compound & symmetry & system & functional & remark & result & measured \\
\hline
orthorhombic SrPb$_3$Se$_4$ & Cmmm & - & PBEsol & - & shear modulus (Hill average) 27.77 GPa; Young's modulus (Hill average) 70.62 GPa; Poisson's ratio (Hill average) 0.272; longitudinal speed of sound in a polycrystal 3.466 km/s; transverse speed of sound in a polycrystal 1.941 km/s & - \\
hexagonal CaSc$_3$ & P-6m2 & - & HSE06 & doubtful: it includes the strain energy of another functional's geometry & energy of formation 0.12 eV/atom & - \\
CaMgS2O8 & P-3m1 & - & MACE-MPA-0 (machine-learned potential) & - & bulk modulus 69 GPa & - \\
LaGe2Al2 & I4/mmm & - & PBEsol & - & resistivity from phonons at 300 K (in the basal plane) 39.34 μΩ cm; resistivity from phonons at 300 K (along c) 15.36 μΩ cm; electron-phonon coupling constant λ 0.669; electrons' mean free path at 300 K 5.296 nm & - \\
orthorhombic CaYAuTe$_3$ & Cmcm & - & PBEsol & - & energy of formation -1.14 eV/atom & - \\
rutile germania & - & -1% uniaxial deformation along [001] & HSE06 & - & calculated smallest direct gap 3.811 eV & unstrained GeO2 (rutile, P42/mnm): band gap = 4.68 eV (10 K, optical absorption) \\
trigonal NaLi$_2$YSb$_2$ & P-3m1 & - & PBEsol & - & lowest optical phonon at the zone centre (negative if imaginary) 96.65 cm⁻¹ & - \\
orthorhombic ordered In$_{0.75}$Al$_{0.25}$P$_{0.25}$As$_{0.75}$ & Pmm2 & at 2 GPa & HSE06 & - & lattice constant a 4.156 Å; lattice constant b 4.170 Å; lattice constant c 11.77 Å; density 5.106 g/cm³; mean distance to the nearest neighbour 2.527 Å; shortest distance from P to its first shell of neighbours 2.409 Å & - \\
TiZr5N6 & P4/mmm & - & r²SCAN & - & volume 11.7 Å³/atom & - \\
tetragonal YScCuAg & P4mm & - & r²SCAN & - & density of states within about 0.2 eV of the Fermi level 0.611 states/eV per atom; mean Fermi velocity 4.570 10⁵ m/s; Drude plasma energy (mean over directions) 4.213 eV; Drude plasma energy (in the basal plane) 4.653 eV; Drude plasma energy (along c) 3.154 eV; resistivity times mean free path, ρλ (mean over directions) 13.91 10⁻¹⁶ Ω m² & - \\
tetragonal ordered KLiS$_{0.5}$Te$_{0.5}$ & P4mm & - & HSE06 & - & highest zone-centre vibration of the computed cell 400.1 cm⁻¹ & - \\
cubic Li$_3$Tl & Fm-3m & +1% isotropic strain within the (111) plane & SCAN & - & density of states within about 0.2 eV of the Fermi level 0.365 states/eV per atom; mean Fermi velocity 8.975 10⁵ m/s; energy relative to the unstrained cell 0.619 meV/atom; mean in-plane stress, positive in tension 0.661 GPa & - \\
triclinic ordered NbOI$_{0.5}$Br$_{1.5}$ & P1 & - & LDA & doubtful & energy of formation -2.09 eV/atom & - \\
infinite-layer CaCuO$_2$ & - & +1.5% uniaxial deformation along [110] & HSE06 & - & volume 11.8 Å³/atom & - \\
orthorhombic Ag$_2$In$_3$Sn & Fmm2 & - & PET-OMat-S (machine-learned potential) & - & volume 23.6 Å³/atom & - \\
hexagonal LaCuO$_2$ & P6$_3$/mmc & - & HISS & - & elastic constant C33 218.4 GPa; elastic constant C44 12.85 GPa; Poisson's ratio (Hill average) 0.374 & - \\
wolframite-type gallium tantalate & - & -0.5% uniaxial deformation along [100] & HSE06+BSE & - & refractive index at 589 nm with excitons 2.266 & - \\
trigonal ordered Sc$_{0.25}$Al$_{0.75}$N & P3m1 & -0.5% isotropic strain within the (0001) plane & r²SCAN & - & strain normal to the (0001) plane 0.362 % & - \\
trigonal ordered TiMoSe$_{2.5}$Te$_{1.5}$ & P3m1 & +3% (0001) biaxial strain, out-of-plane dimension fixed & r2SCAN+rVV10 & - & lowest optical phonon at the zone centre (negative if imaginary) 12.11 cm⁻¹ & - \\
Fe6Sn3Si2Ge & Immm & - & AM05 & - & density of states within about 0.4 eV of the Fermi level 0.756 states/eV per atom; energy of mixing from Fe2SnGe and Fe2SnSi in the Fm-3m structure 4.723 meV/atom & - \\
orthorhombic Ni$_2$Al & Cmc2$_1$ & at 5 GPa & r²SCAN & - & lattice constant a 2.553 Å; lattice constant b 8.049 Å; lattice constant c 6.610 Å; density 7.058 g/cm³; mean distance to the nearest neighbour 2.417 Å; shortest distance from Al to its first shell of neighbours 2.375 Å & - \\
w-BN & P63mc & - & PBEsol & - & volume 5.9 Å³/atom & BN (F-43m): volume = 5.91 Å³/atom (diffraction) \\
rhombohedral ordered InP$_{0.2}$Sb$_{0.8}$ & R3m & - & HSE06 & - & calculated band gap 0.00 eV & - \\
RuB & P-6m2 & +1.2% biaxial strain in the (11-20) plane & rev-vdW-DF2 & - & lowest optical phonon at the zone centre (negative if imaginary) 509.2 cm⁻¹ & - \\
CuAl3P2Te2 & P-4m2 & - & TASK & - & mean electron mass 0.40 m_e & - \\
A15 Mo$_3$Ir & - & - & HSE06 & - & volume 15.1 Å³/atom & - \\
cubic ZrPd$_3$ & Pm-3m & - & r²SCAN & - & lowest optical phonon at the zone centre (negative if imaginary) 134.1 cm⁻¹; electron-phonon coupling constant λ 0.119; electrons' mean free path at 300 K 46.33 nm & - \\
tetragonal ZrMo$_2$N & P4/nmm & - & PBEsol+DMFT & - & largest lasting moment of a d shell in the paramagnet 0.093 μB; largest instantaneous moment of a d shell 1.748 μB; mass enhancement of the quasiparticles 1.095 & - \\
tetragonal Y$_2$CoPtC & P4/mmm & - & PBEsol+DMFT & - & largest lasting moment of a d shell in the paramagnet 0.226 μB; largest instantaneous moment of a d shell 1.487 μB; mass enhancement of the quasiparticles 1.222 & - \\
trigonal ordered In$_{0.5}$Ga$_{0.25}$Al$_{0.25}$P & P3m1 & at 6 GPa & GAM & - & calculated band gap 1.44 eV & In0.5Ga0.25Al0.25P (alloy, F-43m) at ambient pressure: band gap = 2.25 eV (disordered alloy, at direct-indirect crossover composition) \\
monoclinic CsVOBr$_4$ & C2 & - & PBEsol & - & bulk modulus 8 GPa & - \\
ZrPt3S8 & P-3m1 & - & HSE06+D3(BJ) & - & lowest optical phonon at the zone centre (negative if imaginary) -105.3 cm⁻¹ & - \\